B2 AuMn (biaxially strained by -3% in the (111) plane) was studied in r2SCAN, where its net moment equals 0.00 μB/atom.
CrTiO₄ (space group Pmn2₁) (+0.75% [010]/[001] shear strain) was studied in HSE06, where its net moment equals 0.33 μB/atom.
Within PBEsol, NbVO₄ (space group P2₁) is found to have a net moment of 0.33 μB/atom.
Within PW91, Mn₂CsP₂ (space group I4/mmm) (biaxially strained by +1.6% in the (001) plane) is found to have a net moment of 0.69 μB/atom.
NdOI (space group P4/nmm) was studied in HSEsol, where its net moment equals 1.00 μB/atom.
In the lab, Fe0.333Co0.333Ni0.333 (alloy, Fm-3m) shows a saturation moment per atom of 1.702 μB (5 K, SQUID magnetometry). NiCoFe (space group I4mm) was studied in LDA, where its net moment equals 1.57 μB/atom.
Co₆ScAs₄ (space group P6̄m2) was studied in PBE, where its net moment equals 0.13 μB/atom.
Within PBE+U, AlCoAg₂F₇ weberite is found to have a net moment of 0.00 μB/atom.
MnFeAgGe (space group F-43m) was studied in LDA, where its net moment equals 1.18 μB/atom.
Within PBE, FeRe₃Hf₉Sb (space group P6₃/mmc) is found to have a net moment of 0.05 μB/atom.
Within LDA, TaTiPb₂O₆ (space group P4/mmm) (ε_[110] = -0.8%, uniaxial) (remark: doubtful) is found to have a net moment of 0.00 μB/atom.
A two-dimensional (2D) nanosheet of CrAsS₄ (in-plane ε_xx = ε_yy = +0.75%) was studied in PBE (remark: not the ground state), where its net moment equals 0.50 μB/atom.
Within PBEsol, Mo3Fe3AlGe (space group Pm) (+2.4% biaxial strain in the (010) plane, other dimensions held) is found to have a net moment of 0.81 μB/atom.
Cu₃AgNi₂F₁₂ (space group Cmmm) was studied in r2SCAN, where its net moment equals 0.16 μB/atom.
Within optB88-vdW, AgSbV₂O₆ (space group R3) is found to have a net moment of 0.20 μB/atom.
Within r2SCAN, AgCr3F10 (space group P63mc) is found to have a net moment of 0.64 μB/atom.
Ni₂Pt (space group I4/mmm) was studied in PBEsol, where its net moment equals 0.53 μB/atom.
Within PBEsol, Al₂TiLaO₆ (space group I4̄2m) is found to have a net moment of 0.10 μB/atom.
Within LDA, ZnMnS₂ (space group Cm) is found to have a net moment of 0.00 μB/atom.
Within PBEsol+U, NbFePb₂O₆ (space group Pmm2) (ferromagnetic) is found to have a net moment of 0.49 μB/atom.
Cr₄AlCuS₈ (space group F4̄3m) (biaxially strained by +0.75% in the (001) plane) was studied in PBE, where its net moment equals 0.86 μB/atom.
Fe₂CdSr₃O₆ (space group C2/m) (biaxially strained by +1.6% in the (100) plane) was studied in PW91, where its net moment equals 0.58 μB/atom.
RbKMnF4 (space group P4/mmm) was studied in PBE+U, where its net moment equals 0.00 μB/atom.
NiMnCl₂I₂ (space group Cm) (ε_[001] = +0.8%, uniaxial) was studied in rev-vdW-DF2, where its net moment equals 1.16 μB/atom.
Within RPBE, Co₃TaLi₄O₈ (space group R3̄m) (-4.5% uniaxial deformation along [0001], cell otherwise fixed) is found to have a net moment of 0.62 μB/atom.
NiPt₂Fe (space group P3m1) was studied in LDA, where its net moment equals 0.97 μB/atom.
Co₈MoNb₂Ti (space group P4̄m2) was studied in r2SCAN (remark: doubtful), where its net moment equals 1.09 μB/atom.
ScCo4Si (space group P-6m2) was studied in PBE+D2, where its net moment equals 0.68 μB/atom.
Within PBEsol, Co₃MgO₄ (space group P3m1) is found to have a net moment of 1.07 μB/atom.
Within PBE, VCdSrO₄ (space group I4mm) is found to have a net moment of 0.12 μB/atom.
VSSe (space group P3m1) was studied in PBE+D3(BJ), where its net moment equals 0.27 μB/atom.
ZrHfCr₂N₄ (space group Cmmm) (biaxially strained by -4.5% in the (001) plane) was studied in SCAN, where its net moment equals 0.66 μB/atom.